First-principles data

Task: estimate the the study of adsorption in HSE06 (starting from r2SCAN's structures) result for the (110) surface of clinopyroxene CaZnGe2O6 (C2/c) (slab: large).
Answer: energy of hydrogen adsorption with the Heyd–Scuseria–Ernzerhof (HSE06) functional 0.695 eV

Q: What does r²SCAN give for Pr3Pt8Pb (R3m, #160)?
A: The elastic shear modulus is 56 GPa and the Young modulus is 150 GPa.

Task: estimate the r²SCAN result for Sr4GeN4 (C2/c, #15).
Answer: density ρ 4.87 g/cm3, formation energy ΔEcp relative to the most competing phases 24 meV/atom and cohesive energy per atom 4.12 eV per atom

Q: What does r²SCAN give for AgZnInS3 (Cm)?
A: The atomic volume is 23 Å3/atom.

Task: estimate the r²SCAN result for PrRh2P2 (P4/nmm, #129).
Answer: atomic volume 17 Å3/atom

Q: What does r²SCAN give for La3ZnSi3 (Cmcm, #63)?
A: The density ρ is 5.56 g/cm3, the formation energy ΔEcp relative to the most competing phases is 118 meV/atom, the cohesive energy per atom is 4.55 eV per atom and the density of states at the Fermi level is 0.49 per eV per atom.

Task: estimate the r2SCAN with independent particles and r2SCANh's gap result for Mg7HgZn8Si16As32 (I-4, #82) (gap: own, wavelength: 589, thickness: 500).
Answer: polarization anisotropy of the absorption onset 0.16 eV, abs. coeff. (589 nm) 0.61 per μm, theoretical maximum solar cell efficiency for a film 500 nm thick 17.5 % and electronic contribution to the relative permittivity at the independent-particle level 9.56

Q: What does HSE give for Li2Cd2O3 (R-3m, #166)?
A: The calculated electronic band gap is 2.5 eV.

Task: estimate the r²SCAN result for Ba (Im-3m) (no spin).
Answer: atomic volume 65 Å3/atom
In experiments on Ba (Im-3m), the volume is 62.50 Å³/atom (5 K, diffraction).

Task: estimate the r²SCAN result for Mg2IrGe(0001) (P6_3/mmc, #194).
Answer: r²SCAN adsorption energy of H -0.317 eV

Q: What does r²SCAN give for Cu2MgSiTeSe3(010) (Pmn2_1, #31)?
A: The γ_surf is 0.2 J m⁻².

Q: What does r²SCAN give for the (010) surface of La2Pd4Al3 (Cmce)?
A: The γ_surf is 1.1 J m⁻².

Q: What does r2SCAN+rVV10 give for zinc-blende GaSb (F-43m) (no spin)?
A: The density ρ is 5.59 g/cm3 and the cohesive energy per atom is 3.12 eV per atom.
In experiments on GaSb (F-43m), the density is 5.6137 g/cm³ (single crystal, 298 K) and the cohesive energy is 2.99 eV per atom (enthalpy of atomisation).

Q: What does r²SCAN give for the (110) surface of La4Rh3 (I-43d)?
A: The r²SCAN adsorption energy of H is -0.793 eV, the E_ads of CO (r2SCAN) is -2.17 eV and the r²SCAN adsorption energy difference ΔE_H − ΔE_CO is 1.38 eV.

Q: What does r²SCAN give for barium nickel tantalate (P-3m1, #164)?
A: The magnetic moment per atom is 0.0 μ_B/atom.

Q: What does r²SCAN give for PdPt15Se16 (Fmmm)?
A: The atomic volume is 22 Å3/atom.

Q: What does a Pourbaix diagram (r2SCAN, with tabulated energies of ions and oxides) give for Sc11Ge10 (I4/mmm) (pH: 7)?
A: The energy above the Pourbaix hull at pH = 7 and E = 0 V is 2.42 eV per atom, the atomic fraction lost to dissolution or gas evolution at pH 7 and 0 V (excluding O and H) is 0.00 % and the Pilling–Bedworth ratio for the O-containing solids formed at pH 7 and 0 V is 1.5.

Q: What does r²SCAN give for TaOs3 (Pm-3m, #221)?
A: The ΔEf is -0.1 eV per atom.

Q: What does the study of doping limits (r2SCAN+rVV10, against HSE06's band edges) give for CsSmCdTe3 (Cmcm)?
A: The n-type doping limit (E_CBM − EF) is 0.29 eV, the VBM-referenced Fermi energy at the hole-doping limit is -0.08 eV and the min(n-type doping limit below CBM, p-type doping limit above VBM) is -0.08 eV.

Task: estimate the a hydrogen-like model (on r2SCAN's band mass) result for an aluminum atom occupying a germanium lattice site in BeZnGe2As4 (I-42m, #121) (remark: a hydrogen-like estimate).
Answer: acceptor level above the VBM 0.02 eV and deepest defect transition level, from the nearer of the VBM and CBM 0.02 eV

Q: What does r²SCAN give for a single strontium impurity atom in SrW5B18 (P3m1, #156) (remark: with the Sr on B)?
A: The enthalpy of solution of the dopant is 5.20 eV, the dissolution energy per dopant atom at saturation is 8.00 eV, the solute misfit volume ΔV is 12.9 Å3 and the Eb (solute–vacancy) is 1.55 eV.

Q: What does r²SCAN give for the (100) surface of Ba3Nb4O12 (P4/mmm)?
A: The γ_surf is 0.9 J m⁻².

Q: What does r²SCAN give for Cr7Se8 (C2/m, #12)?
A: The magnetic moment per atom is 1.7 μ_B/atom.

Task: estimate the r²SCAN result for Heusler GdPd2In.
Answer: ΔEf -0.8 eV per atom